Calculated properties

SevenNet-0 (machine-learned potential) run on hafnium tantalum carbide HfTa3C4 (Pm-3m), under biaxial strain of +2% in the (111) plane finished: atomic volume = 11.7 A^3/atom
PBE+D3(BJ) run on InGaSe2 (R3m) finished: atomic volume = 26.6 A^3/atom
GGA-PBE run on nickel (Fm-3m), under biaxial strain of +1.5% in the (001) plane finished: atomic volume = 11.0 A^3/atom; vs experimental value: unstrained Ni (Fm-3m): volume 10.94 Å³/atom (293 K, diffraction)
GGA-PBEsol run on tantalum tin sulfide Ta3SnS6 (P6_3/mcm), under biaxial strain of +1% in the (11-20) plane finished: atomic volume = 20.9 A^3/atom
GGA-PBEsol run on strontium zinc phosphide SrZn2P2 (P-3m1) finished: atomic volume = 19.9 A^3/atom
GGA-PBEsol run on strontium vanadium arsenide SrVAs2 (I4/mmm) finished: atomic volume = 20.9 A^3/atom
AM05 run on intermetallic IrCu2 (I4/mmm) finished: atomic volume = 12.4 A^3/atom
r²SCAN run on titanium tin oxide Ti2SnO6 (C2), under biaxial strain of -1% in the (001) plane finished: atomic volume = 17.4 A^3/atom